- gold (I4/mmm): EAM (force field) atomic volume 17 Å3/atom [experimental value: Au (Fm-3m): volume = 16.96 Å³/atom (diffraction)]
- ordered In₀.₅Ga₀.₅P₀.₅Sb₀.₂₅As₀.₂₅ (Pmm2), 3:3 superlattice: MACE-MPA-0 (machine-learned potential) atomic volume 27 Å3/atom
- CdI2-type cobalt ditelluride: MACE-MPA-0 (machine-learned potential) atomic volume 23 Å3/atom [experimental value: CoTe2 (Pnnm): volume = 21.60 Å³/atom (diffraction)]
- LiMg (P6̄m2), 3:3 superlattice: MEAM (force field) atomic volume 22 Å3/atom